Calculated properties

DFT (PBEsol) run on VW2N3 in Cm finished: incompressibility = 392 GPa
r2SCAN+D3(BJ)-ATM run on Na₃InI₂Cl₄ in P1̄ (remark: doubtful) finished: hole effective mass (harmonic mean over directions) = 3.748 m_e
CAM-B3LYP run on trirutile-type MgBi₂O₆, +0.5% (001) biaxial strain finished: calculated band gap = 3.99 eV [measured: unstrained MgBi2O6 (P42/mnm): band gap = 1.8 eV (powder, optical band gap)]
hybrid DFT (HSE06) run on NbCrN in P4/nmm, +2% uniaxial strain along [001], other dimensions held (remark: without LO-TO splitting) finished: highest-frequency Γ mode without LO–TO splitting = 588 1/cm